{"compound": "TiPtS4", "space_group": "P2/m", "method": "LAK", "reciprocal of the direction-averaged inverse hole effective mass [m0]": 0.600}
{"compound": "Ge2Sb2Te5", "space_group": "Cm", "measured": "Ge2Sb2Te5 (alloy, P-3m1): optical gap = 0.5 eV (optical absorption edge)", "method": "hybrid DFT (HSE06)", "remark": "doubtful: the gap is so narrow that the bands may be crossed or inverted", "calculated Eg [eV]": 0.11}
{"compound": "Ag5PS4I2", "space_group": "Amm2, orthorhombic", "system": "(001) biaxial strain, ε∥ = +2%, ε⊥ = 0", "method": "PET-OMat-S (machine-learned potential)", "remark": "without LO-TO splitting", "highest optical phonon frequency at Γ [1/cm]": 471}
{"compound": "Pb2ZnS3", "space_group": "P-3m1, trigonal", "method": "PET-MAD-S 1.6 (machine-learned potential)", "ΔHf [eV/atom]": -0.63}
{"compound": "indium monosulfide", "system": "two-dimensional structure", "method": "hybrid DFT (HSE06)", "calculated Eg [eV]": 2.87}
{"compound": "AgCuBr2", "space_group": "R-3m, rhombohedral", "method": "DFT-PBE", "calculated Eg [eV]": 0.19}
{"compound": "Ga4Al2N3P3", "space_group": "P3m1", "method": "SevenNet-l3i5 (machine-learned potential)", "lowest zone-centre optic mode frequency (negative when imaginary) [1/cm]": 54.10}
{"compound": "Zr2GeSi3", "space_group": "C2", "system": "on the lattice of Ti2GeSi3", "method": "DFT (r2SCAN)", "mean density of states in a window of roughly ±0.2 eV centred on EF [states/eV per atom]": 0.278}
{"compound": "wurtzite gallium antimonide", "space_group": "P63mc, hexagonal", "measured": "GaSb (zinc blende, F-43m): highest zone-centre phonon = 225.6 cm⁻¹ (Raman scattering)", "method": "WC", "remark": "without LO-TO splitting", "highest optical phonon frequency at Γ [1/cm]": 227}
{"compound": "Sn3PtS8", "space_group": "R-3m, rhombohedral", "system": "biaxial ε∥ = -0.8%, (0001) plane", "method": "PET-OMAD-S (machine-learned potential)", "remark": "without LO-TO splitting", "highest optical phonon frequency at Γ [1/cm]": 322}
{"compound": "MgCu2-type CaAl2", "measured": "formation enthalpy = -100 kJ/mol, or -0.346 eV/atom", "method": "DFT (r2SCAN)", "ΔHf [eV/atom]": -0.36}
{"compound": "aluminum monoxycarbide", "space_group": "P-6m2, hexagonal", "measured": "Al2CO (wurtzite, P63mc): density = 3.09 g/cm³ (X-ray density)", "method": "DFT-PBEsol", "a-axis length [Å]": 3.454, "unit-cell parameter c [Å]": 4.066, "density ρ [g/cm³]": 3.241, "avg. NN distance rNN [Å]": 1.994, "minimum first-shell distance around Al [Å]": 1.994, "longest Al bond length in the first coordination shell [Å]": 2.033}